{"formula": "AsO6PbSb", "sg": "P312, trigonal", "xc": "r2SCAN+rVV10", "electron effective mass [m_e]": 0.38}
{"formula": "AlAsGa2P2", "sg": "Cm, monoclinic", "xc": "PBEsol", "lattice constant a [Å]": 12.94, "lattice constant b [Å]": 3.906, "lattice constant c [Å]": 5.513, "density [g/cm³]": 3.995, "mean distance to the nearest neighbour [Å]": 2.371, "β of the conventional cell [°]": 115.2}
{"formula": "GeSi4", "sg": "Cm", "case": "neutral Si vacancy (site 2 of 5), 30-atom cell", "xc": "PBEsol", "mean outward shift of the defect site's first shell of neighbours [Å]": -0.398, "largest shift of a host atom [Å]": 0.459}
{"formula": "N3V2Zr", "sg": "P-3m1, trigonal", "case": "(10-10) face, thickness t = 7.8 Å", "xc": "r²SCAN", "density of states within about 0.2 eV of the Fermi level [states/eV per atom]": 0.497}
{"formula": "GaIn2P3", "sg": "Imm2, orthorhombic", "case": "(010) face, thickness t = 12.1 Å", "xc": "HSE06@PBE", "calculated band gap [eV]": 1.9}
{"formula": "AlSc2", "sg": "P63/mmc, hexagonal", "case": "(10-10) face, thickness t = 16.8 Å", "xc": "LDA", "density of states within about 0.2 eV of the Fermi level [states/eV per atom]": 1.162}
{"formula": "CMoN2Ta2", "sg": "Pm, monoclinic", "xc": "LAK", "density of states within about 0.4 eV of the Fermi level [states/eV per atom]": 0.174}
{"formula": "BiSeTeTl", "sg": "R3m, rhombohedral", "xc": "PBEsol", "calculated band gap [eV]": 0.2}
{"formula": "Ir2MoNbSi2", "sg": "Pmc21, orthorhombic", "xc": "RPBE", "remark": "doubtful: it includes the strain energy of another functional's geometry", "formation energy [eV/atom]": -0.6}
{"formula": "simple cubic germanium", "sg": "Pm-3m, cubic", "case": "neutral Ge vacancy, 32-atom host supercell, chemical potentials taken from the elemental phases", "xc": "LDA", "remark": "doubtful", "formation energy [eV]": 0.7, "experiment": "Ge (diamond cubic, Fd-3m): vacancy formation energy 2 eV (approximate, charged vacancies, quenching)"}
{"formula": "CoFe4", "sg": "C2/m, monoclinic", "case": "(100) face, thickness t = 3.5 Å", "xc": "LDA", "remark": "doubtful", "density of states within about 0.2 eV of the Fermi level [states/eV per atom]": 2.042}
{"formula": "β-silicon nitride", "xc": "PET-MAD-S 1.6+D3(BJ) (machine-learned potential)", "formation energy [eV/atom]": -1.4, "experiment": "formation enthalpy -828 kJ/mol (powder, 298.15 K, fluorine combustion calorimetry)"}
{"formula": "O4TiV", "sg": "I-4m2, tetragonal", "case": "(100) face, thickness t = 5.6 Å", "xc": "CHGNet 0.3.0 (machine-learned potential)", "surface energy [J/m2]": 0.4}
{"formula": "NiO8Cl2", "sg": "R-3", "case": "sheet, 2 layers", "xc": "rev-vdW-DF2", "mean distance to the nearest neighbour [Å]": 1.512, "height between the outermost atoms [Å]": 13.71, "mean spacing of the layers [Å]": 7.353}
{"formula": "hexagonal close-packed ruthenium", "case": "(0001) face, thickness t = 12.9 Å", "xc": "PBE", "calculated band gap [eV]": 0.0, "experiment": "bulk Ru (P63/mmc): band gap 0 eV (a metal, no gap)"}
{"formula": "C2HfNb", "sg": "P4/mmm, tetragonal", "xc": "PBE", "formation energy [eV/atom]": -0.8}
{"formula": "zinc-blende CdSe", "sg": "F-43m", "case": "neutral Se-on-Cd antisite, 32-atom cell, Se-rich", "xc": "LDA", "formation energy [eV]": 1.5}
{"formula": "Heusler AlRu2Ti", "sg": "Fm-3m, cubic", "case": "Pt replacing Ru, 1 out of 16", "xc": "PBE", "remark": "doubtful", "density of states within about 0.4 eV of the Fermi level [states/eV per atom]": 0.607}
{"formula": "NbO10Sb3", "sg": "Cm, monoclinic", "xc": "PBEsol", "remark": "doubtful", "hole mass (harmonic mean over directions) [m_e]": 2.211}
{"formula": "ordered CdS0.8Se0.2", "sg": "Imm2, orthorhombic", "xc": "PBEsol", "volume [Å³/atom]": 25}
{"formula": "Sn2S3Se", "sg": "Cm", "xc": "r2SCAN+rVV10", "volume [Å³/atom]": 24}
{"formula": "Ge4Si3C", "sg": "Cm", "case": "(010) surface, 7.5 Å film", "xc": "PET-OMat-S (machine-learned potential)", "surface energy [J/m2]": 0.8}
{"formula": "PbCdTe2", "sg": "R-3m", "case": "Bi substituting for Pb, 1 in 7", "xc": "r2SCAN+rVV10", "calculated gap between filled and empty levels [eV]": 0.000}
{"formula": "rock-salt magnesium selenide", "case": "(001) face, thickness t = 13.6 Å", "xc": "PBEsol", "electron affinity [eV]": 3.5}
{"formula": "1T-SnSe2", "sg": "P-3m1", "xc": "vdW-DF-cx", "calculated band gap [eV]": 0.3, "experiment": "band gap 1.0 eV (CdI2 type (C6), indirect)"}
{"formula": "CoFeNi", "sg": "P3m1, trigonal", "case": "(11-20) face, thickness t = 3.7 Å", "xc": "PBEsol", "density of states within about 0.2 eV of the Fermi level [states/eV per atom]": 1.315, "spin polarisation near the Fermi level [%]": -73.99, "largest spin moment on one atom [μB]": 2.881}
{"formula": "Zr3TiN4", "sg": "P4/mmm", "case": "P substituting for N (next to 1 Ti and 5 Zr), 1 in 16", "xc": "PBEsol", "density of states within about 0.4 eV of the Fermi level [states/eV per atom]": 0.386}
{"formula": "CrMg6O8Zn", "sg": "P4/mmm, tetragonal", "case": "N replacing O (next to 4 Mg and 2 Zn), 1 out of 16", "xc": "PBE", "remark": "doubtful: it includes the strain energy of another functional's geometry", "substitution energy [eV]": 2.5}
{"formula": "magnesium indium selenide", "sg": "R-3m, rhombohedral", "xc": "PBE+D3(BJ)", "hole mass (harmonic mean over directions) [m_e]": 1.382}
{"formula": "Ir2Pd3", "sg": "Immm, orthorhombic", "case": "(001) face, thickness t = 20.3 Å", "xc": "PBEsol", "mean distance to the nearest neighbour [Å]": 2.667, "distance between the film's outermost nuclei [Å]": 18.82, "shortest distance between two atoms [Å]": 2.631}
{"formula": "MnBi2Se4", "sg": "P-1", "case": "neutral Se vacancy (site 3 of 4), 28-atom cell", "xc": "PBE", "remark": "not the ground state", "calculated gap between filled and empty levels [eV]": 0.190}
{"formula": "Ca2Ni6P5", "sg": "I4/mmm, tetragonal", "case": "As replacing P (site 1 of 3), 10% As-doped", "xc": "PW91", "density of states within about 0.4 eV of the Fermi level [states/eV per atom]": 0.557}